potassium lithium zinc telluride KLiZnTe2 (I-4m2), (100)-oriented surface, 8.7 Å thick film / DFT-r2SCAN / calculated smallest direct gap: 1.660 eV
HfO2 (Pbcn), (001) surface, 10.4 Å film / DFT-r2SCAN / calculated smallest direct gap: 4.175 eV; vs experimental value: bulk HfO2 (monoclinic, P21/c): smallest direct gap = 5.61 eV (powder, 300 K, diffuse reflectance)
rubidium sodium cadmium oxide RbNaCdO2, (001)-cut slab, slab thickness of about 7 Å, indexed in the ordered cell, Rb atoms nearest the surface replaced with Cs / DFT (LDA) / calculated smallest direct gap: 1.213 eV
BiF3 (Pnma), (100) surface, 16.3 Å film / DFT-PBEsol / calculated smallest direct gap: 4.260 eV
HgZn2S2Te(100) surface (Imm2), 8.0 Å thick film / DFT-HSE06 / calculated smallest direct gap: 2.422 eV
KTlCdSnTe4(010) surface (I222), 12.6 Å thick film / HISS / calculated smallest direct gap: 2.281 eV
LiScI4 (C2/m) / sX-LDA / calculated smallest direct gap: 2.344 eV
zirconium selenide ZrSe2 (R-3m), two-dimensional structure, 3-layer slab / DFT (LDA) / calculated smallest direct gap: 1.010 eV; vs experimental value: bulk ZrSe2 (P-3m1): smallest direct gap = 1.61 eV
cubic CaZrF6 (Fm-3m) / DFT (LDA) / calculated smallest direct gap: 6.825 eV
calcium zirconium oxide CaZrO3 (R3c), (11-20)-oriented surface, 5.6 Å thick film / DFT-r2SCAN / calculated smallest direct gap: 4.034 eV
ordered ZrS1.5Se0.5 (Pmn21), two-dimensional structure, layer number N = 1 / mBEEF / calculated smallest direct gap: 1.356 eV
HgHI (P1), two-dimensional structure, layer number N = 1 / rMGGAC / calculated smallest direct gap: 2.641 eV
thallium cadmium bromide TlCdBr3 (Pnma), (001)-oriented surface, 7.6 Å thick film / WC / calculated smallest direct gap: 3.216 eV
SiGe (C2) / DFT-HSE06 / calculated smallest direct gap: 1.829 eV
CuHgSI(010) surface (Pna21), 4.2 Å thick film / HISS / calculated smallest direct gap: 3.537 eV
NaBC (P63/mmc), (11-20) surface, 8.4 Å film / DFT-HSE06 / calculated smallest direct gap: 1.876 eV
K3OBr (P4/mbm) / HISS / calculated smallest direct gap: 2.775 eV
In2GeTe6(100) surface (C2/c), 12.4 Å thick film / N12-SX / calculated smallest direct gap: 0.603 eV
ordered Sr0.5Ca0.5ZnSn(11-20) surface (P3m1), 9.3 Å thick film / DFT-r2SCAN / calculated smallest direct gap: 0.441 eV
monoclinic Na3ScF6(001) surface, 16.2 Å thick film / DFT-HSE06 / calculated smallest direct gap: 8.236 eV
ScGaAl2O6 (P-3m1), (10-10) surface, 10.9 Å film / vdW-DF2 / calculated smallest direct gap: 2.418 eV
rubidium silver sulfide RbAgS3 (C2/c) / DFT-HSE06 / calculated smallest direct gap: 2.658 eV
Sn2Ge3SeTe4 (R3m), (11-20) surface, 8.7 Å film / DFT (LDA) / calculated smallest direct gap: 0.813 eV
CaAg2SiSe4(100) surface (I222), 14.1 Å thick film / HISS (remark: doubtful: the cells may differ in a second way, such as a distortion that only some of them made, so their differences needn't come from the stated change) / calculated smallest direct gap: 1.605 eV
Hf2SnS5Se (Cm), two-dimensional structure, layer number N = 1 / DFT (LDA) / calculated smallest direct gap: 1.133 eV
Pb3Sn2S2Se3(11-20) surface (R3m), 6.3 Å thick film / DFT-HSE06 (remark: doubtful: the cells may differ in a second way, such as a distortion that only some of them made, so their differences needn't come from the stated change) / calculated smallest direct gap: 1.086 eV
strontium lanthanum copper telluride SrLaCuTe3 (P21/m), (010)-oriented surface, 6.6 Å thick film / DFT-HSE06 / calculated smallest direct gap: 1.587 eV
magnesium lead iodide MgPb2I6 (C2/m) / r2SCAN+rVV10+SOC / calculated smallest direct gap: 2.253 eV
Sr2Nb2O7 (C2/m), (110) surface, 11.2 Å film / HSE03 / calculated smallest direct gap: 5.436 eV; vs experimental value: bulk Sr2Nb2O7 ((110) layered perovskite, Cmc21): band gap = 4.1 eV
lead titanium oxide PbTi2O5 (Pmmn), (100)-oriented surface, 3.7 Å thick film / DFT-PBEsol / calculated smallest direct gap: 3.253 eV
RbAg2Cl3 (Immm) / HSEsol / calculated smallest direct gap: 3.482 eV
calcium arsenide CaAs (P-62m), (10-10)-oriented surface, 4.5 Å thick film / DFT-HSE06 / calculated smallest direct gap: 0.648 eV